When MnPtCu$_2$ (I4/mmm) (+4.5% [110] uniaxial strain, lateral dimensions fixed) is calculated with r2SCAN (remark: without LO-TO splitting), the top zone-centre optical mode is 219 cm-1.

We ran r2SCAN+rVV10 on sodium ozonide (NaO$_3$) (P2$_1$) (uniaxial strain ∥ [001]: +1%) and found that its V/N is 13 Å³ per atom. As measured, unstrained NaO3 (Imm2) has a volume of 13.33 Å³/atom (diffraction).